Simulation summary

Task: estimate the r²SCAN result for tetragonal InBP2O8 in I-4.
Answer: mean atomic volume 13.2 Å^3/atom

Task: estimate the PBEsol, Reuss's bound at 300 K result for hexagonal antiperovskite BiBa3N.
Answer: Reuss-averaged bulk modulus at 300 K (PBEsol) 26.3 GPa

Q: What does r²SCAN give for orthorhombic ScLiSe2 in Pmmn?
A: The magnetization M is 0.00 μB per atom.

Task: estimate the PBE0 result for rhombohedral Cd2LaSbO6 in R3.
Answer: mean atomic volume 13.5 Å^3/atom

Q: What does r2SCAN+rVV10 give for monoclinic CaGeP2S6 in P21/c?
A: The density is 2.82 g/cm3, the decomposition energy (negative if stable) is 28 meV per atom and the E_coh per atom is 3.94 eV per atom.

Q: What does HSE06 give for trigonal Ir2CaP2 in P3221?
A: The calculated electronic band gap is 0.75 eV.

Task: estimate the r2SCAN+rVV10 result for Ruddlesden–Popper PbCs2I2Cl2.
Answer: mean refractive index change per unit pressure 44.63 10⁻³ per GPa, highest photoelastic stress coefficient 21.36 per TPa, maximum acousto-optic figure of merit M2 for longitudinal waves 73.4 10⁻¹⁵ s³/kg and max. Brillouin FOM (n⁷p²/ρv) 530.3 10⁻⁹ m² s/kg

Q: What does r2SCAN+rVV10, without spin-orbit coupling, averaged at 300 K give for tetragonal Cu2BaS2 in I4/mmm?
A: The average hole effective mass is 1.41 m0.

Q: What does HSE06 give for rhombohedral TaCuCl6 in R3?
A: The calculated electronic band gap is 1.92 eV.

Task: estimate the PBEsol, at 300 K with vibrations result for orthorhombic RhOsNdB2 in Fdd2.
Answer: atomic volume at 300 K with phonon contributions (PBEsol) 14.79 Å^3/atom

Q: What does HSE06 give for TaI2OF5 in Cm?
A: The calculated min. direct gap is 2.60 eV.

Q: What does r²SCAN give for tetragonal NbV2O10P in P4/n?
A: The ion-clamped dielectric constant (r²SCAN) is 4.86.

Task: estimate the r²SCAN result for cubic Na14F13 in Fm-3m.
Answer: magnetization M 0.00 μB per atom

Q: What does r²SCAN give for rhombohedral Sn3CaRb2O8 in R-3m?
A: The static εr is 8.1.

Q: What does r²SCAN give for orthorhombic InHgNb4Ti2 in Pmmm?
A: The mean atomic volume is 18.3 Å^3/atom.

Q: What does r2SCAN+rVV10 give for BaSb2S4 in C2/m?
A: The mean atomic volume is 26.1 Å^3/atom.
As measured, BaSb2S4 (P21/c) has a volume of 26.58 Å³/atom (diffraction).

Q: What does PBEsol, Reuss's bound at 300 K give for orthorhombic Ga13Nb5 in Cmmm?
A: The Reuss-averaged bulk modulus at 300 K (PBEsol) is 131.9 GPa.

Task: estimate the r²SCAN result for tetragonal NbLiSiAs in P4/nmm.
Answer: magnetization M 0.00 μB per atom

Q: What does r2SCAN, from the optical spectrum give for cubic IrMg2Li in Fm-3m?
A: The intraband plasma frequency is 5.73 eV.

Q: What does r²SCAN give for monoclinic BiAgO2 in P21/m?
A: The mean atomic volume is 17.9 Å^3/atom.

Q: What does r²SCAN give for rhombohedral Pt2KS3 in R-3m?
A: The optical dielectric constant is 7.55, the frequency of the lowest-lying optical mode is 50 cm-1, the ω_max(Γ) with LO–TO splitting is 353 cm-1 and the frequency of K vibrating in phase with its periodic images is 98 cm-1.

Q: What does r²SCAN give for hexagonal CuScGe in P-62m?
A: The magnetization M is 0.00 μB per atom.

Task: estimate the r²SCAN result for ThNi2B6 in Immm.
Answer: mean atomic volume 9.3 Å^3/atom

Q: What does r²SCAN give for tetragonal InKCl4 in I41/a?
A: The mean atomic volume is 30.2 Å^3/atom.

Task: estimate the r2SCAN+rVV10 result for tetragonal AlNaBr4 in I-42m.
Answer: frequency of the lowest-lying optical mode 38 cm-1, ω_max(Γ) with LO–TO splitting 431 cm-1 and frequency of Na vibrating in phase with its periodic images 100 cm-1

Q: What does r²SCAN give for rhombohedral ScHo3O6 in R-3?
A: The optical dielectric constant is 3.87, the frequency of the lowest-lying optical mode is 86 cm-1, the ω_max(Γ) with LO–TO splitting is 648 cm-1, the maximum refractive index n over all polarization directions is 1.97 and the largest principal value of Z*(Sc) is 4.49 e.

Q: What does a learned potential, harmonic, on a structure that the potential relaxed and DFT didn't give for orthorhombic Nb2BaKN4 in Pmma?
A: The lowest Γ-point optical phonon frequency from a machine-learned potential (negative if imaginary) is -96 cm-1, the highest Γ-point phonon frequency without LO-TO splitting (machine-learning potential) is 925 cm-1, the minimum phonon frequency over cell-doubling q-points with a machine-learned interatomic potential (negative values denote imaginary frequencies) is -81 cm-1, the most negative phonon frequency (MLIP, 0 if no imaginary modes) is -96 cm-1 and the highest phonon frequency from a machine-learned interatomic potential is 926 cm-1.

Task: estimate the r2SCAN+rVV10 result for monoclinic Sn3Hg3Rb4F18 in C2/m.
Answer: density 5.71 g/cm3, decomposition energy (negative if stable) 13 meV per atom and E_coh per atom 3.78 eV per atom

Q: What does PBEsol give for trigonal Ti3Mg3C2O4 in P-3m1?
A: The magnetization M is 0.00 μB per atom.

Task: estimate the HSE06 result for tetragonal AlGaTeO6 in P42nm.
Answer: heat of formation -1.87 eV per atom

Q: What does r²SCAN give for tetragonal AlLi3P2 in P-4m2 (temperature: 600, doping: 20)?
A: The calculated Eg with SOC (negative values indicate band overlap) is 1.77 eV.

Task: estimate the r²SCAN result for MgPd(SO4)2 in P21/c.
Answer: static εr 7.0